Computed values

Crystal; Symmetry; System; Functional; Remark; Result; expt.
LiInO2; P6_3/mmc; -; PBEsol; -; wavenumber of the lowest-lying optical phonon at the Brillouin zone centre (negative if imaginary) -125.6 cm^-1; -
VZrCN; P4/mmm; -; PBEsol; doubtful; "DOS within ~0.2 eV of E_F 0.618 states/eV per atom; average v_F 4.396 10⁵ m/s"; -
ordered Mg0.5Zn0.5O; P4/mmm; -; PBE; -; formation energy -2.02 eV atom⁻¹; -
Fe2Pt3; R-3m; -1.5% biaxial strain parallel to (0001); LDA; doubtful; E(ε) − E(0) 6.483 meV per atom; -
h-BN; P6_3/mmc; uniaxially strained by -1.5% along [1-100]; rVV10; -; atomic volume 9.0 Å³ per atom; unstrained BN (P63/mmc): volume = 9.04 Å³/atom (diffraction)
InGa5Al2Se8; P3m1; -; LDA; -; calculated band gap 0.75 eV; -
NbGe3; Pm-3n; -; PBE; -; atomic volume 17.3 Å³ per atom; -
InBAsSb; R3m; -; PET-MAD-S 1.6 (machine-learned potential); -; "elastic constant C11 135.3 GPa; elastic constant C12 57.09 GPa; elastic constant C13 7.31 GPa; elastic constant C33 66.39 GPa; elastic constant C44 -4.64 GPa"; -